MnCuAs (Pnma): calculated and measured properties

Néel temperature: calculated: r2SCAN linear response, Monte Carlo 469 K; r2SCAN 469 K | lab: 312 K (orthorhombic, TiNiSi type, single crystal, approximate)
Debye temperature: calculated: r2SCAN 306 K | lab: 274 K (orthorhombic TiNiSi-type, single crystal, calorimetric, low-temperature heat capacity fit)